tetragonal BaAl₄Sb₂O₁₂ (#87)
functional: r²SCAN
mean atomic volume: 11.3 Å³/atom

CdₓMn₁₋ₓSe (x = 0.75) (#216), random solid solution
functional: r2SCAN+rVV10
mean atomic volume: 27.5 Å³/atom

tetragonal BaMg₃SiN₄ (#88)
functional: r²SCAN
mean atomic volume: 13.0 Å³/atom

monoclinic IrF₄ (#14)
functional: r2SCAN+rVV10
mean atomic volume: 12.0 Å³/atom

NiₓGe₁₋ₓO (x = 0.875) (#225), random solid solution
functional: r2SCAN+U
mean atomic volume: 9.7 Å³/atom

tetragonal ordered Ge₀.₅Si₀.₅S₂ (#82)
functional: r²SCAN
mean atomic volume: 23.3 Å³/atom

Zn2Sn2AsP3 (C2)
functional: r²SCAN
mean atomic volume: 23.2 Å³/atom

BeTe₁₋ₓSₓ (x = 0.077) (#216), random solid solution
functional: r²SCAN
mean atomic volume: 21.9 Å³/atom

MgₓCa₁₋ₓCN₂ (x = 0.233) (#166), random solid solution
functional: r²SCAN
mean atomic volume: 13.5 Å³/atom

trigonal Gd₂SiCl₂ (#164)
functional: r2SCAN+rVV10
mean atomic volume: 26.7 Å³/atom

LaCuₓGa₁₋ₓO₃ (x = 0.125) (#167), random solid solution
functional: r²SCAN
mean atomic volume: 11.8 Å³/atom

zinc-blende GaP
functional: r²SCAN
mean atomic volume: 20.3 Å³/atom
experimental value: volume = 20.24 Å³/atom (diffraction)

NiCoMnTe3 (P21/m)
functional: r2SCAN+rVV10
mean atomic volume: 22.5 Å³/atom

LiEr3Hg2 (Cmmm)
functional: r²SCAN
mean atomic volume: 24.3 Å³/atom

ZnₓMn₁₋ₓSe (x = 0.5) (#216), random solid solution
functional: r²SCAN
mean atomic volume: 23.9 Å³/atom

Ni₂Hf₀.₇₅Ta₀.₂₅Al (#225), random solid solution
functional: r²SCAN
mean atomic volume: 13.6 Å³/atom